DFT results

* RuNiTeO6 [P-31c]: r2SCAN Weiss temperature θW 68 K
* TiEuSrO4 [I4mm]: r2SCAN+U Weiss temperature θW 9.2 K
* Ga3Co2Y [Cmcm]: r2SCAN (remark: The state that began with all its spins parallel has lost its moments, and lies 15 meV per spin above this order in r2SCAN, which is far less than parallel spins do in the model. So its spins don't follow the model, and none of these values can be relied on) Weiss temperature θW -267 K
* Sc4Co2Ni [R-3m]: r2SCAN (remark: The state that began with all its spins parallel has lost its moments, and lies 11 meV per spin above this order in r2SCAN, which is far less than parallel spins do in the model. So its spins don't follow the model, and none of these values can be relied on) Weiss temperature θW -94 K
* PtV3C [Pm-3m]: r2SCAN Weiss temperature θW -34 K
* V2NbSb [P4_2/mmc]: r2SCAN (remark: The state that began with all its spins parallel has lost its moments, and lies 3.4 meV per spin above this order in r2SCAN, which is far less than parallel spins do in the model. So its spins don't follow the model, and none of these values can be relied on) Weiss temperature θW -791 K
* SnCo6La12 [Im-3]: r2SCAN Weiss temperature θW 148 K
* PdCo6La12 [Im-3]: r2SCAN Weiss temperature θW 153 K
* EuAu2Si2 [I4/mmm]: r2SCAN+U Weiss temperature θW -39 K [observed: Curie-Weiss temperature = -5 K]
* CoHfSc2 [Cmcm]: r2SCAN Weiss temperature θW 89 K
* CoMg2LaCa [P4/mmm]: r2SCAN Weiss temperature θW -69 K
* Co3Zr4Ge [Pm]: r2SCAN Weiss temperature θW -364 K
* FeMnSrP2 [I-4m2]: r2SCAN Weiss temperature θW -2320 K
* CuCo2V [Fm-3m]: r2SCAN Weiss temperature θW -361 K
* AuCo3Zr8 [C222]: r2SCAN Weiss temperature θW 97 K
* Ti2CrO5 [P-1]: r2SCAN Weiss temperature θW -17 K
* Yb2EuSbI3 [P4/mmm]: r2SCAN+U Weiss temperature θW -23 K
* NiMnLaP2 [I-4m2]: r2SCAN Weiss temperature θW 91 K
* RhNi2CoSc4 [R-3m]: r2SCAN Weiss temperature θW 195 K
* InTiZrSc [P4/nmm]: r2SCAN Weiss temperature θW -182 K
* EuIn2P2 [P63/mmc]: r2SCAN+U Weiss temperature θW 27 K [observed: Curie-Weiss temperature = 24 K (along c, by magnetic susceptibility, on a single crystal)]
* Co3W2Si Laves phase: r2SCAN Weiss temperature θW 11 K
* CrRuGa [I4mm]: r2SCAN Weiss temperature θW -1060 K
* A15 V3Au [Pm-3n]: r2SCAN Weiss temperature θW 331 K
* Co2RaN2 [I4/mcm]: r2SCAN (remark: The state that began with all its spins parallel has lost its moments, and lies 4.7 meV per spin above this order in r2SCAN, which is far less than parallel spins do in the model. So its spins don't follow the model, and none of these values can be relied on) Weiss temperature θW -1260 K
* Ga2AuV [P4/mmm]: r2SCAN Weiss temperature θW -430 K
* La4Ge2Bi [I-42d]: r2SCAN Weiss temperature θW 45 K
* IrRuCoV [Pmmm]: r2SCAN Weiss temperature θW 229 K
* CaEuTe2 [R-3m]: r2SCAN+U Weiss temperature θW 8.7 K
* G-phase Al12Mn: r2SCAN Weiss temperature θW -564 K, magnon energy bandwidth 312 meV, maximum spin wave speed c_max 170 km s⁻¹
* MnSbS2Cl [Pnma]: r2SCAN Weiss temperature θW -131 K
* Ga2AuNiTe4 [I-4]: r2SCAN Weiss temperature θW 0.49 K